Simulation summary

formula	symmetry	system	experiment	method	remark	result
NaSbO3	Cmcm	-	NaSbO3 (ilmenite, R-3): band gap = 3.6 eV	HSE03	-	theoretical smallest valence-to-conduction band gap at the same k-point 2.268 eV
barium sulphide (BaS)	P6<sub>3</sub>/mmc, hexagonal	initially wurtzite	BaS (Fm-3m): highest zone-centre phonon = 150 cm⁻¹ (infrared reflection TO mode)	GGA-PBEsol	without LO-TO splitting	ω<sub>max</sub>(Γ) 185 cm-1